Simulation summary

According to our DFT code (r2SCAN, Freysoldt), a fourfold-coordinated vacancy adjacent to one La dopant in polar HfO2 at Δμ(O) = −3 eV has a trap depth of the first electron of 1.88 eV, a defect relaxation energy for the first captured electron of 1.09 eV and a binding energy E_bind of 1.36 eV.
According to DFT (PBE), CsPt2 (Cmmm) has a volume per atom of 31.1 Å3/atom.
According to DFT (PBE), the CeRe2(111) surface (Fd-3m) has an E_surf of 1.83 J m⁻².
At the DFT (r2SCAN) level, Cs2Li3InS4 (Ibam) shows a crystal density of 3.50 g/cm³, an energy relative to competing phases of -38 meV atom⁻¹ and a cohesive energy per atom of 3.44 eV/atom.
At the DFT (r2SCAN) level, ZnPtV2O8 (Pmma) shows a ΔHf of -1.85 eV/atom.
At the DFT (r2SCAN) level, LiMg6Zn2ScO10 (C2/m) shows an ionisation energy of a hydrogen-like donor of 40.88 meV, an effective Bohr radius of a hydrogenic donor of 12.6 angstrom and a total (electronic + ionic) dielectric constant ε0 for screening of a point charge of 13.8.
According to VASP (LAK), the cation-first CdS-on-InAs heterojunction at a strain of +0.8% (remark: positive if it keeps its carrier in the second material) has a valence-band offset ΔEv of 1.33 eV and a conduction band discontinuity of -0.0475 eV.
According to r2SCAN+rVV10, the (001) surface of CsPdSi (P4/nmm) has a work function Φ of 1.92 eV.
According to DFT (r2SCAN), Ni3Cu2Be4Zn2 (I4/mmm) has a volume per atom of 10.0 Å3/atom.
According to hybrid DFT (HSE06), Ta2O5 (I41/amd) has a calculated direct band gap of 4.31 eV. In experiments on Ta2O5 (Amm2), the band gap is 4.0 eV (powder, diffuse reflectance).
At the DFT (r2SCAN) level, Lu3Y2Pt2In (I-42m) shows a volume per atom of 24.9 Å3/atom.
At the DFT (r2SCAN) level, the Tb3Cu4Sn4(011) surface (Immm) (remark: on (011), nearest to Sn and Tb) shows a r2SCAN dissociative adsorption energy of CH4 (adjacent fragments) of 0.92 eV.
According to PET-MAD, on a structure that it relaxed and DFT didn't, the Pd4Hg(121) surface (I4/m) has a ΔE_ads of O* (MLFF energy, MLFF-optimised geometry) of 1.37 eV, a MLIP adsorption energy of OH (MLIP-relaxed structure) of 0.43 eV and a difference in adsorption energies (O minus OH) from geometry optimisation with a machine-learned force field of 0.94 eV.
At the DFT (r2SCAN) level, Zr4In5N3 (P-3m1) shows a calculated band-gap energy of 0.00 eV.
According to DFT (r2SCAN), the CsNiAs(103) surface (Pnma) has an E_surf of 0.35 J m⁻².
At the DFT (PBE) level, the BaYGa4(10-12) surface (P6/mmm) shows a work function Φ of 3.29 eV.